Computed values

* MgNi4O8 (magnesium nickel oxide) (R-3m, rhombohedral): HSE06, on the structure from r2SCAN+U, of the electrons alone, at long wavelengths optical index n 2.570, birefringence 1.106
* wurtzite-derived Zn3MoN4: r2SCAN, of the electrons alone, at long wavelengths optical index n 2.654, birefringence 0.111
* tetradymite Bi2Te2S: r2SCAN, of the electrons alone, at long wavelengths optical index n 4.211, birefringence 0.950
* sodium hexahydroxogermanate (Na2Ge(OH)6) (P-3, trigonal): r2SCAN, of the electrons alone, at long wavelengths optical index n 1.559, birefringence 0.066
* ScInS3 (scandium indium sulfide) (I4_1/amd, tetragonal): HSE06, of the electrons alone, at long wavelengths optical index n 2.425, birefringence 0.018
* Mg2NiWO6 (magnesium nickel tungsten oxide) (R3, rhombohedral): HSE06, on the structure from r2SCAN+U+rVV10, of the electrons alone, at long wavelengths optical index n 2.068, birefringence 0.011
* Zn2Fe3GaO8 (zinc iron gallium oxide) (R-3m, rhombohedral): HSE06, on the structure from r2SCAN+U, of the electrons alone, at long wavelengths optical index n 2.112, birefringence 0.036
* Ge1 S3 Si1 (P2_1/c, monoclinic): r2SCAN, of the electrons alone, at long wavelengths optical index n 2.298, birefringence 0.376
* ZnIn2SnP4 (zinc indium tin phosphide) (I-42m, tetragonal): r2SCAN, of the electrons alone, at long wavelengths optical index n 3.173, birefringence 0.002
* TaNb2O6 (tantalum niobium oxide) (P2_1/c, monoclinic): HSE06, of the electrons alone, at long wavelengths optical index n 2.672, birefringence 0.266
* Co1 Cu2 O5 Si1 (C2/m, monoclinic): HSE06, on the structure from r2SCAN+U, of the electrons alone, at long wavelengths optical index n 1.884, birefringence 0.130
* rhombohedral LaAlO3 (R-3c): HSE06, of the electrons alone, at long wavelengths optical index n 2.041, birefringence 0.017; vs expt.: refractive index = 2 (at 1240 nm, spectroscopic ellipsometry)